{"formula": "La₁₇O₃₆Sc₆Sr", "sg": "P1, no. 1", "xc": "hybrid DFT (HSE06)", "average volume per atom [A^3/atom]": 16.5}
{"formula": "Hf₃Li₄S₈", "sg": "R3̄m, no. 166", "xc": "r²SCAN+rVV10", "electron effective mass [m_0]": 0.59}
{"formula": "half-Heusler AuMgSn", "case": "(111) surface plane", "xc": "the study of adsorption in HSE06+D4 (starting from r²SCAN's structures)", "remark": "on one of two sides that nearly tie", "E_ads(H) from HSE06+D4 [eV]": -0.21, "HSE06-D4 adsorption energy of H relative to that of CO [eV]": 0.22}
{"formula": "Mn₄N₃", "sg": "I4/mmm, no. 139", "xc": "DFT (r2SCAN)", "ΔEf [eV/atom]": -0.56}
{"formula": "α-copper(II) pyroarsenate", "case": "(110) surface plane", "xc": "RPBE", "remark": "relaxed again to an a axis 8% longer than its try's", "RPBE ΔE_ads(*O) [eV]": 3.52}
{"formula": "Na2SnSe3", "sg": "P21/c", "case": "(010) surface", "xc": "DFT (r2SCAN)", "surface formation energy [J m-2]": 0.20}
{"formula": "MgO₆₄Sc₃₂Sr₁₅", "sg": "Fmm2, no. 42", "xc": "hybrid DFT (HSE06)", "computed band gap [eV]": 4.49}
{"formula": "HfN₄SrZr₂", "sg": "R3m, no. 160", "xc": "DFT (r2SCAN)", "magnetic moment per atom [Bohr magnetons per atom]": 0.00}
{"formula": "LiTlMgSe3", "sg": "Cm", "xc": "r²SCAN+rVV10", "ΔEf [eV/atom]": -0.95}
{"formula": "AgGe₂Te₃", "sg": "Immm, no. 71", "case": "(103) surface plane", "xc": "r²SCAN+rVV10", "surface formation energy [J m-2]": 0.38}
{"formula": "Sr6UO8", "sg": "Fm-3m", "xc": "DFT (r2SCAN)", "calculated density [g/cm^3]": 5.49, "formation energy ΔEcp relative to the most competing phases [meV per atom]": 63, "cohesive energy [eV/atom]": 5.68}
{"formula": "Gd12Nb3PO28", "sg": "C2/m", "xc": "DFT (r2SCAN)", "average volume per atom [A^3/atom]": 13.3}
{"formula": "Cu2MgSnS4", "sg": "I-42m", "case": "(110) surface", "xc": "DFT (r2SCAN)", "remark": "on (110), next to Cu, Mg and S", "DFT-r2SCAN energy of side-by-side H₂ dissociation products [eV]": -0.04}
{"formula": "F₆K₂Th", "sg": "P6̄2m, no. 189", "xc": "r²SCAN+rVV10", "calculated density [g/cm^3]": 5.06, "formation energy ΔEcp relative to the most competing phases [meV per atom]": -34, "cohesive energy [eV/atom]": 5.43, "lab value": "density = 4910 kg/m³ (hexagonal)"}
{"formula": "K3GdI3Cl3", "sg": "R3", "xc": "r²SCAN+rVV10", "ΔEf [eV/atom]": -2.02}
{"formula": "L10 titanium aluminide", "xc": "DFT-PBEsol", "ΔEf [eV/atom]": -0.40, "lab value": "formation enthalpy = -72.7 kJ/mol"}
{"formula": "strontium gallium tantalate (Sr₂GaTaO₆)", "sg": "I4/m, no. 87", "xc": "hybrid DFT (HSE06)", "computed lowest direct bandgap [eV]": 5.73}
{"formula": "ruthenium trioxide (RuO₃)", "sg": "P6₃22, no. 182", "case": "(101̄1) surface plane", "xc": "DFT (r2SCAN)", "surface formation energy [J m-2]": 0.69}
{"formula": "MnPt2Se6", "sg": "C2/m", "xc": "r²SCAN+rVV10", "ΔEf [eV/atom]": -0.51}
{"formula": "AgCu₂", "sg": "I4/mmm, no. 139", "case": "(001) surface plane", "xc": "RPBE", "remark": "relaxed again to a volume 8% larger than its try's", "RPBE ΔE_ads(*H) [eV]": 0.43, "DFT-RPBE OH adsorption energy [eV]": 0.66, "difference in adsorption energy (H minus OH) calculated with the RPBE functional [eV]": -0.23}
{"formula": "FeNd₃O₆", "sg": "Cmc2₁, no. 36", "xc": "HSE06, on the structure from r²SCAN, of the electrons alone, at long wavelengths", "birefringence magnitude": 0.040, "refractive index": 2.006}
{"formula": "Fe₃N₈Sr₈", "sg": "C2/m, no. 12", "xc": "DFT (r2SCAN)", "incompressibility [GPa]": 66}
{"formula": "GaSbTeZn", "sg": "Pmn2₁, no. 31", "case": "(010) surface plane", "xc": "r²SCAN+rVV10", "ionization potential (IP) [eV]": 4.77}
{"formula": "BNaO₄Zn₂", "sg": "P2₁/c, no. 14", "xc": "DFT (r2SCAN)", "incompressibility [GPa]": 82}
{"formula": "Rb2Y2B2TeO10", "sg": "P21/c", "xc": "G0W0 with spin-orbit coupling", "computed band gap [eV]": 6.01}
{"formula": "Ba3In2O5Cl2", "sg": "I4/mmm", "case": "(100) surface, atoms: as cut, against: CdTe", "xc": "r²SCAN+rVV10", "depth of the valence band maximum below the vacuum level in semilocal DFT [eV]": 4.31, "χ (semilocal DFT) [eV]": 2.08}
{"formula": "Er5P4Se", "sg": "R-3m", "xc": "DFT (r2SCAN)", "ΔEf [eV/atom]": -1.95}
{"formula": "BeMgP₄Sn₂", "sg": "I4̄, no. 82", "case": "(213) surface plane", "xc": "r²SCAN+rVV10", "remark": "may be polar", "surface formation energy [J m-2]": 1.07}
{"formula": "wolframite-type ScTaO4", "sg": "P2/c", "case": "(11-1) surface, slab: large", "xc": "the study of adsorption in HSE06 (starting from r²SCAN's structures)", "ΔE_ads(OH) at the HSE06 level [eV]": 1.86}
{"formula": "AsGeSe", "sg": "Pnna, no. 52", "xc": "G0W0 with the Wannier-Mott model (from r²SCAN)", "remark": "estimated for the indirect exciton, with the direct one at 2.59 eV, and with the binding by the Wannier-Mott model", "computed G0W0+BSE optical gap [eV]": 2.49}
{"formula": "AuBiK₂", "sg": "Cmcm, no. 63", "xc": "G0W0 with spin-orbit coupling", "computed band gap [eV]": 1.73}
{"formula": "Ba₉Ca₁₇MnO₂₇", "sg": "P3m1, no. 156", "xc": "r²SCAN0", "remark": "the magnetic order is undecided", "magnetic moment per atom [Bohr magnetons per atom]": 0.09}